Calculated properties

[HSE06] Y3TaO7 [C2221]: calculated band gap E_g = 5.2 eV
[r²SCAN+rVV10] Na2SrTeI2 [Pmmn]: calculated band gap E_g = 2.9 eV
[HSE06] gold vanadium oxide AuVO4 [C2/c]: calculated band gap E_g = 3.1 eV
[HSE06] Ba6Hf3O10(O2)2 [C2/c]: calculated band gap E_g = 4.8 eV
[HSE06] magnesium scandium selenide MgSc2Se4 [Imma]: calculated band gap E_g = 1.6 eV [expt.: MgSc2Se4 (Fd-3m): optical gap 2.3 eV (a weak edge, below a stronger one near 2.8 eV, at 295 K, from a Tauc plot of absorption, on a powder)]
[r²SCAN] Ca2HfZrO6 [R3]: calculated band gap E_g = 5.1 eV
[HSE06] In4GeTe4 [I-4]: calculated band gap E_g = 1.3 eV
[HSE06] Pb3ZnNb2O9 [Cm]: calculated band gap E_g = 3.5 eV